Compound; Space group; Method; Volume per atom [Å^3/atom]; lab value
Hf₂CN; P3̄m1; r2SCAN; 12.1; -
CuBr; P63mc; PBE; 23.7; volume = 23.77 Å³/atom (diffraction)